Q: What does HSE06 give for In3Ga2Al3P8 (space group Pm)?
A: The unit-cell parameter a is 6.890 angstrom, the cell length b is 3.981 angstrom, the lattice parameter c is 13.23 angstrom and the lattice angle β of the conventional cell is 100.0 °.

Task: estimate the r2SCAN result for F substituting for O in antiperovskite Sr3SnO (space group Pm-3m) (1 in 7).
Answer: unit-cell parameter a 5.157 angstrom, mean dopant-site bond length (CN = 6) 2.677 angstrom and relative change in volume per atom 0.587 %

Task: estimate the PBEsol result for Cd replacing Al in gadolinium aluminate perovskite (sublattice concentration 1/8).
Answer: unit-cell parameter a 5.441 angstrom, cell length b 7.499 angstrom, lattice parameter c 5.269 angstrom, mean dopant-site bond length (CN = 6) 2.141 angstrom and relative change in volume per atom 4.275 %

Q: What does r2SCAN+D3(BJ) give for TaSe2 (space group P-6m2)?
A: The unit-cell parameter a is 3.447 angstrom and the lattice parameter c is 25.64 angstrom.
As measured, TaSe2 (P-6m2) has a = 3.43, c = 25.55 Å (4H(a)).

Q: What does HSE06+D3 give for rhombohedral yttrium oxychloride?
A: The unit-cell parameter a is 3.778 angstrom and the lattice parameter c is 28.34 angstrom.
As measured, it has a = 3.776, c = 27.95 Å (trigonal, YOF type, single crystal).

Q: What does HSE06 give for I replacing S (site 3 of 3) in Cu2SiS3 (space group Fdd2) (sublattice concentration 1/12)?
A: The unit-cell parameter a is 7.664 angstrom, the cell length b is 22.77 angstrom, the lattice parameter c is 10.42 angstrom, the mean dopant-site bond length (CN = 4) is 2.906 angstrom and the relative change in volume per atom is 6.069 %.

Task: estimate the r2SCAN+D3(BJ) result for S replacing Se (site 2 of 4) in ordered In0.5Ga0.5Se (space group P-6m2) (sublattice concentration 1/24).
Answer: unit-cell parameter a 3.875 angstrom, lattice parameter c 32.98 angstrom, mean dopant-site bond length (CN = 3) 2.387 angstrom and relative change in volume per atom -0.489 %

Q: What does r2SCAN give for N replacing C in Y2MnAuC (space group P4/mmm) (sublattice concentration 1/6)?
A: The unit-cell parameter a is 4.943 angstrom, the lattice parameter c is 3.892 angstrom, the mean dopant-site bond length (CN = 2) is 1.947 angstrom and the relative change in volume per atom is -0.629 %.

Task: estimate the r2SCAN result for Y4Al2O (space group I4/mmm).
Answer: unit-cell parameter a 4.583 angstrom, lattice parameter c 16.07 angstrom, volumetric mass density 4.187 g/cm^3, mean nearest-neighbour (NN) spacing 2.654 angstrom and shortest nearest-neighbor distance 2.291 angstrom

Task: estimate the r2SCAN result for Ge substituting for Ta in ZnTa2O6 (space group P42/mnm) (1 in 8).
Answer: unit-cell parameter a 4.713 angstrom, lattice parameter c 9.149 angstrom, mean dopant-site bond length (CN = 6) 1.913 angstrom and relative change in volume per atom -1.510 %

Task: estimate the HSE06 result for scandium(III) telluride (Sc2Te3) (space group Fddd).
Answer: unit-cell parameter a 8.304 angstrom, cell length b 11.71 angstrom, lattice parameter c 24.78 angstrom, volumetric mass density 5.212 g/cm^3, mean nearest-neighbour (NN) spacing 2.903 angstrom and mean nearest-neighbour (NN) distance of tellurium for a coordination number of 4 2.922 angstrom
In experiments on it, a = 8.222, b = 11.629, c = 24.608 Å (298 K, diffraction, on the paper's own axes). In experiments on Sc2Te3 (phase not stated), the density is 5.29 g/cm³.

Task: estimate the HSE06 result for Ti replacing Ge in germanium disulfide (GeS2) (space group I-42d) (sublattice concentration 1/10).
Answer: unit-cell parameter a 5.734 angstrom, lattice parameter c 9.094 angstrom, mean dopant-site bond length (CN = 4) 2.267 angstrom and relative change in volume per atom 0.994 %

Q: What does r2SCAN give for C replacing O (site 1 of 3) in Sr2Cu3O5 (space group Cmmm) (20% C-doped)?
A: The unit-cell parameter a is 3.708 angstrom, the cell length b is 22.58 angstrom, the lattice parameter c is 3.425 angstrom, the mean dopant-site bond length (CN = 2) is 1.854 angstrom and the relative change in volume per atom is 9.089 %.

Task: estimate the r2SCAN result for Cd replacing Zn in zinc blende ZnO (sublattice concentration 1/16).
Answer: unit-cell parameter a 4.583 angstrom, mean dopant-site bond length (CN = 4) 2.169 angstrom and relative change in volume per atom 2.005 %

Task: estimate the PBEsol result for Hf replacing Ti in TiMnCu4In2 (space group P4/mmm) (sublattice concentration 1/4).
Answer: unit-cell parameter a 4.373 angstrom, lattice parameter c 6.103 angstrom, mean dopant-site bond length (CN = 8) 2.711 angstrom and relative change in volume per atom 1.106 %

Task: estimate the r2SCAN result for Ga4AlAsSb4 (space group Cm).
Answer: unit-cell parameter a 7.418 angstrom, cell length b 4.286 angstrom, lattice parameter c 17.66 angstrom, volumetric mass density 5.185 g/cm^3, mean nearest-neighbour (NN) spacing 2.596 angstrom and mean nearest-neighbour (NN) distance of arsenic for a coordination number of 4 2.547 angstrom

Task: estimate the r2SCAN result for Al substituting for Ge in Ni7Ge (space group Fm-3m) (1 in 4).
Answer: unit-cell parameter a 7.019 angstrom, mean dopant-site bond length (CN = 12) 2.477 angstrom and relative change in volume per atom -0.103 %

Task: estimate the r2SCAN result for PdAu5In2 (space group Pbam).
Answer: unit-cell parameter a 6.011 angstrom, cell length b 11.63 angstrom and lattice parameter c 4.111 angstrom

Task: estimate the r2SCAN result for Pd5Al3 (space group P6_3/mcm).
Answer: unit-cell parameter a 7.214 angstrom and lattice parameter c 5.226 angstrom

Task: estimate the r2SCAN result for Fe replacing Ni (next to 8 Al and 6 Ni) in RuNi3Al4 (space group P4/mmm) (sublattice concentration 1/12).
Answer: unit-cell parameter a 2.950 angstrom, lattice parameter c 11.21 angstrom, mean dopant-site bond length (CN = 14) 2.656 angstrom and relative change in volume per atom 0.038 %

Task: estimate the r2SCAN result for Ti4Pt4Ge3Si (space group Cm).
Answer: unit-cell parameter a 13.90 angstrom, cell length b 4.190 angstrom and lattice parameter c 7.261 angstrom

Task: estimate the PBEsol result for Ga replacing Ge (site 2 of 3) in ZrMn6Ge6 (space group P6/mmm) (5.56% Ga-doped).
Answer: unit-cell parameter a 5.042 angstrom, lattice parameter c 8.027 angstrom, mean dopant-site bond length (CN = 6) 2.506 angstrom and relative change in volume per atom -0.008 %

Q: What does r2SCAN give for Cd substituting for Si in hexagonal WSi2 (space group P6222) (1 in 18)?
A: The unit-cell parameter a is 4.652 angstrom, the lattice parameter c is 6.576 angstrom, the mean dopant-site bond length (CN = 10) is 2.701 angstrom and the relative change in volume per atom is 2.496 %.

Task: estimate the r2SCAN result for Ge replacing Sb (site 4 of 6) in ordered In0.625Al0.375Sb (space group Amm2) (sublattice concentration 1/16).
Answer: unit-cell parameter a 4.493 angstrom, cell length b 9.003 angstrom, lattice parameter c 25.70 angstrom, mean dopant-site bond length (CN = 4) 2.571 angstrom and relative change in volume per atom -1.278 %